## rock-salt PbTe in Fm-3m, +2% uniaxial strain along [001]
LDA+SOC results
calculated smallest direct gap: 0.224 eV
measured: unstrained PbTe (rocksalt, Fm-3m): smallest direct gap = 0.32 eV (300 K)

## Tl2Ge2Cl3Br3 in P-4m2, at 1.5 GPa
PW91 results
remark: doubtful: the gap is so narrow that the bands may be crossed or inverted
calculated smallest direct gap: 0.038 eV

## monoclinic Mg6SnZnSe8 in #12, ε_biax = -3% in the (001) plane, all other strains zero
DFT-PBE results
calculated smallest direct gap: 1.437 eV

## trigonal MgZnPI in #156, biaxially strained by +1.6% in the (0001) plane
DFT-PBEsol results
calculated smallest direct gap: 0.718 eV

## rhombohedral NaLiTaNbO6 in #146, biaxially strained by -1% in the (10-10) plane
PBE0@PBE results
calculated smallest direct gap: 5.777 eV

## trigonal Al8Te4Se3S in #156
PBE+D3(BJ) results
calculated smallest direct gap: 1.142 eV

## monoclinic Ga4Al3As7 in #8, 48% unlike-species pairs, Cm ordering
HSE06@PBE results
calculated smallest direct gap: 1.812 eV

## wurtzite CdSe in P63mc, +1% uniaxial strain along [0001], other dimensions held
DFT (LDA) results
calculated smallest direct gap: 0.424 eV
measured: unstrained CdSe (α, P63mc): band gap = 1.74 eV (298 K)

## ScInGa2O6 in P3m1, +1% biaxial strain in the (0001) plane, other dimensions held
r2SCAN0 results
calculated smallest direct gap: 4.581 eV

## SiP2O7 in P63/m, +3% biaxial strain in the (0001) plane
DFT-PBEsol results
calculated smallest direct gap: 5.723 eV

## rutile-type zirconium(IV) oxide
SCAN results
calculated smallest direct gap: 4.130 eV
measured: ZrO2 (monoclinic, P21/c): smallest direct gap = 5.3 eV (electron energy loss spectroscopy)

## monoclinic Ga2PAs in #8
DFT-r2SCAN results
calculated smallest direct gap: 1.526 eV
measured: GaP0.5As0.5 (alloy, F-43m): smallest direct gap = 2.04 eV (polycrystal, 1e+17 carriers per cm³, 300 K, electroreflectance)

## Cd6S2SeTe3 in Cm, -2% biaxial strain in the (001) plane
HSE06@PBE results
calculated smallest direct gap: 1.300 eV

## La2CrO6 in I-42m
DFT-r2SCAN results
calculated smallest direct gap: 2.676 eV
measured: La2CrO6 (C2/c): band gap = 2.39 eV (powder, diffuse reflectance absorption edge)

## monoclinic W2Se3S in #8
HSE06@PBE results
calculated smallest direct gap: 1.876 eV

## orthorhombic HfTi2O6 in #21, at 4 GPa
DFT-PBEsol results
calculated smallest direct gap: 3.814 eV

## TlAsF6 in R-3, on the lattice of KAsF6
HSE06@PBE results
calculated smallest direct gap: 5.984 eV

## Ge3Si in C2/m
HSEsol results
calculated smallest direct gap: 1.100 eV

## hexagonal diamond Si in P63/mmc
DFT-PBE results
calculated smallest direct gap: 0.982 eV
measured: Si (Fd-3m): smallest direct gap = 3.4 eV (298 K, at Γ)

## orthorhombic perovskite barium metatitanate
DFT (LDA) results
calculated smallest direct gap: 2.345 eV
measured: BaTiO3 (tetragonal, P4mm): smallest direct gap = 3.05 eV (single crystal, 298 K, from k^2 extrapolation, optical absorption edge)

## Y2GaAlO6 in R3, on the lattice of Sc2GaAlO6
DFT-HSE06 results
calculated smallest direct gap: 6.559 eV

## Ge7Si in P3m1, -0.5% biaxial strain in the (0001) plane
GFN1-xTB (tight binding) results
remark: doubtful: the gap is so narrow that the bands may be crossed or inverted
calculated smallest direct gap: 0.105 eV

## orthorhombic Al5As3Sb2 in #44, at the lattice parameters of Ga5As3Sb2
DFT-PBE results
calculated smallest direct gap: 0.851 eV

## tetragonal BaPbZr2O6 in #123, -3% [110] uniaxial strain
rSCAN results
calculated smallest direct gap: 3.932 eV

## ilmenite lithium metaniobate
DFT-PBE results
calculated smallest direct gap: 3.978 eV
measured: LiNbO3 (R3c): smallest direct gap = 4.0 eV (single crystal, 298 K, direct transition)

## rhombohedral In3ScO6 in #146, biaxially strained by -1% in the (0001) plane
DFT-PBE results
calculated smallest direct gap: 2.158 eV

## cubic CaPb2TeO6 in #225
WC results
calculated smallest direct gap: 2.394 eV

## alpha-germanium(II) telluride, biaxially strained by +1.5% in the (0001) plane
GW (G₀W₀@LDA) results
calculated smallest direct gap: 0.626 eV

## CdCl2 in Fm-3m
HSE06@PBE results
calculated smallest direct gap: 3.754 eV
measured: CdCl2 (R-3m): band gap = 6.4 eV (single crystal, near-normal-incidence reflectance)

## rock-salt ZnO in Fm-3m
HSE06@PBE results
calculated smallest direct gap: 3.399 eV
measured: ZnO (adamantine, P63mc): band gap = 3.3 eV (300 K)

## trigonal S (elemental sulfur) in #152
mBJ results
calculated smallest direct gap: 2.952 eV

## Ta3NbO10 in P4mm
optB88-vdW results
calculated smallest direct gap: 1.178 eV